DFT results

With DFT-r2SCAN, we obtain for KFe4Bi12 in Im-3 a formation energy of 0.17 eV per atom. With r²SCAN+U+rVV10, we obtain for MnNbBr6 in R3 a formation energy of -1.10 eV per atom. Calculations on Mn3O(CN2)2 in P-3m1 with DFT-r2SCAN yield a formation energy of -0.61 eV per atom. With DFT-PBE, we obtain for MoPt3 in Pm-3m a formation energy of -0.13 eV per atom. Calculations on Hg2ReO4(OH) in P-1 with r²SCAN+rVV10 yield a formation energy of -1.19 eV per atom. With DFT-r2SCAN, we obtain for YSnAsP in P4/nmm a formation energy of -0.89 eV per atom. With HSEsol, we obtain for RaBaTi2Se6 in Pmc21 (without spin polarization) a formation energy of -1.72 eV per atom. Calculations on K2CuMnFeS4 in P4222 with DFT-r2SCAN yield a formation energy of -1.04 eV per atom. With DFT-PBE, we obtain for GdZn3 in Pnma a formation energy of -0.36 eV per atom. Calculations on TiICl2 in C2/m with r²SCAN+U+rVV10 yield a formation energy of -1.58 eV per atom. With DFT-r2SCAN, we obtain for HfRhPd2 in P4/mmm a formation energy of -0.82 eV per atom. With DFT-r2SCAN, we obtain for Mn2AsSe in I41/amd a formation energy of -0.59 eV per atom. Calculations on Ba2(SeO3)(SeO4) in P21/m with r²SCANh yield a formation energy of -1.95 eV per atom. Calculations on CsMgBi in P63/mmc with DFT-PBE yield a formation energy of -0.38 eV per atom. Calculations on EuPb in P4/mmm with DFT-r2SCAN yield a formation energy of -0.71 eV per atom. With DFT-r2SCAN, we obtain for YHf2TiN4 in P63/mmc a formation energy of -1.88 eV per atom. With HSEsol, we obtain for cubic perovskite CsCdBr3 in Pm-3m a formation energy of -1.40 eV per atom. As measured, CsCdBr3 (P63/mmc) has a formation enthalpy of -743 kJ/mol (powder, 298.1 K, solution calorimetry). With r²SCAN+rVV10, we obtain for NaAu3S2 in Ibam a formation energy of -0.40 eV per atom. Calculations on wolframite-type MnMoO4 with DFT-PBE yield a formation energy of -1.84 eV per atom. Measurements on MnMoO4 (C2/m) find a formation enthalpy of -284.8 kcal/mol (298 K, solution calorimetry). With r²SCAN+rVV10, we obtain for Rb3(OH)3·2H2O in Imm2 a formation energy of -1.31 eV per atom. Calculations on Li2CoOS in Pmma with DFT-r2SCAN yield a formation energy of -1.34 eV per atom. Calculations on MnFeAl in P3m1 with DFT-r2SCAN yield a formation energy of -0.20 eV per atom. Calculations on KAgO2 in Cmcm with DFT-r2SCAN yield a formation energy of -0.76 eV per atom. Calculations on BaSe3 in P-421m with r²SCAN+rVV10 yield a formation energy of -1.27 eV per atom.